| compound | symmetry | case | functional | remark | result | measured |
|---|---|---|---|---|---|---|
| ScTi2VO6 | R3 | ordered, space group R3, 62% unlike pairs | PBEsol | doubtful | average volume per atom 10 Å^3/atom | - |
| Ti3HfCN3 | P4/mmm | +1.5% uniaxial deformation along [110] | r2SCAN | - | average volume per atom 10 Å^3/atom | - |
| sphalerite-type CdSe | - | +2.25% uniaxial deformation along [111] | r2SCAN | - | average volume per atom 29 Å^3/atom | unstrained CdSe (P63mc): volume = 28.05 Å³/atom (diffraction) |
| TaW7 | P4/mmm | - | PET-MAD-S 1.6 (machine-learned potential) | - | elastic constant C44 119.3 GPa; Poisson's ratio (Hill) 0.272; vL (polycrystal) 4.485 km s⁻¹; polycrystalline shear wave velocity 2.509 km s⁻¹; Debye temperature from elastic wave velocities 328.9 K | - |
| VCu7 | Fm-3m | - | PBEsol+DMFT | - | largest long-lived d-shell local moment in the paramagnetic state 2.913 μ_B; largest instantaneous d-shell moment m_inst 3.204 μ_B | - |
| Li2GaMnSe4 | P2/m | FM | HSE06 | - | net spin moment 0.5 μ_B/atom | - |
| Sc5PdGa4 | P4/mmm | - | r2SCAN | without LO-TO splitting | highest phonon wavenumber at q = 0 (without LO–TO splitting) 260 cm⁻¹ | - |
| Ru3PtAl4 | R-3m | - | PBEsol | - | heat of formation -0.8 eV/atom | - |
| ordered Ba0.5Sr0.5ZrO3 | Imm2 | - | LDA | - | calculated band gap 3.4 eV | - |
| Y4SnPTe2 | P2/m | - | LDA | - | heat of formation -1.4 eV/atom | - |
| Hf2MnSe4 | C2/m | in the Hf2MnS4 lattice | PBEsol | - | near-Fermi-level density of states (DOS, window half-width ≈ 0.2 eV) 0.507 states/eV per atom; spin polarization near the Fermi level -35.16 %; largest single-site spin moment (m_max) 2.934 μ_B | - |
| Pb4Fe3O8F | P4/mmm | at 3 GPa | PBEsol | - | near-Fermi-level density of states (DOS, window half-width ≈ 0.4 eV) 0.422 states/eV per atom; spin polarization near the Fermi level -66.79 %; largest single-site spin moment (m_max) 3.305 μ_B | - |
| Ag2AuCu5 | Amm2 | - | r2SCAN | - | reflectivity at 589 nm 76.10 %; refractive index at 589 nm 0.925; k (589 nm) 3.431; k (193 nm) 1.457 | - |
| HgCu5 | P4/mmm | - | r2SCAN | - | near-Fermi-level density of states (DOS, window half-width ≈ 0.2 eV) 0.287 states/eV per atom; energy relative to the P-62m phase -2.86 meV atom⁻¹ | - |
| As2Se3 | C2/m | at a pressure of 4.5 GPa | HSE06+D3 | - | largest Se–ligand distance in the first coordination shell 2.728 Å; volumetric strain -12.25 % | - |
| Eu2Co3RuSi4 | C222 | +3% uniaxial strain along [010] | PBEsol | - | a 5.536 Å; lattice parameter b 10.17 Å; unit-cell edge length c 5.537 Å; calculated density 7.398 g/cm3; average nearest-neighbour interatomic distance 2.423 Å; shortest bond length from Ru to its first coordination sphere 2.322 Å | - |
| Mo3S2Se4 | Cm | - | PET-OMat-S+D3(BJ) (machine-learned potential) | - | lowest Γ-point phonon frequency excluding acoustic modes (imaginary reported as negative) 98.07 cm⁻¹ | - |
| AgAuCu3In | P-3m1 | ordered, space group P-3m1, 100% unlike pairs | OFR2 | doubtful: it includes the strain energy of another functional's geometry | heat of formation 0.0 eV/atom | - |
| Ti6RuPd | Pm-3 | - | LDA | without LO-TO splitting | highest phonon wavenumber at q = 0 (without LO–TO splitting) 304 cm⁻¹ | - |
| Pb5HgS6 | C2/m | +1.6% biaxial strain in the (001) plane, other dimensions held | HSE06 | - | me* 0.23 mₑ | - |
| FeIr4 | C2/m | biaxial ε∥ = -3%, (001) plane | PBEsol+DMFT | - | calculated band gap 0.0 eV | - |
| Mo2TiN | P63/mmc | - | r2SCAN | - | calculated band gap 0.0 eV | - |
| V2CrIr9 | P4/mmm | - | LDA | - | near-Fermi-level density of states (DOS, window half-width ≈ 0.4 eV) 0.750 states/eV per atom; spin polarization near the Fermi level 24.51 %; largest single-site spin moment (m_max) 1.666 μ_B | - |
| C2HCl5 | Pnma | uniaxial strain ∥ [001]: +2.4%, transverse dimensions constant | r²SCAN+D3(BJ) | - | calculated band gap 4.9 eV | - |
| Mg2CoPN4 | I-42m | - | MACE-MPA-0 (machine-learned potential) | - | B0 169 GPa | - |
| V2MoSe4Te2 | P-6m2 | - | rev-vdW-DF2 | - | average volume per atom 22 Å^3/atom | - |
| Hg2CdTe3 | P-3m1 | - | HSE06 | - | near-Fermi-level density of states (DOS, window half-width ≈ 0.2 eV) 0.442 states/eV per atom | - |
| CoPt3 | Pm-3m | -1% uniaxial deformation along [001] | PBEsol+DMFT | - | largest long-lived d-shell local moment in the paramagnetic state 1.676 μ_B; largest instantaneous d-shell moment m_inst 1.944 μ_B; mass enhancement factor 3.390 | - |
| Ga2Se3 | Pnma | - | mBEEF | - | calculated lowest direct band-gap energy E_dir 1.657 eV | Ga2Se3 (α, sphalerite, F-43m): smallest direct gap = 2.1 eV |
| Cu2Bi2SnO4SeS | Cmcm | - | PBEsol | - | average volume per atom 15 Å^3/atom | - |
| Ni4Ge | P-1 | - | PET-OMat-S (machine-learned potential) | - | lowest Γ-point phonon frequency excluding acoustic modes (imaginary reported as negative) 109.7 cm⁻¹ | - |
| CdZrSi2O7 | C2 | - | r2SCAN | - | average volume per atom 12 Å^3/atom | - |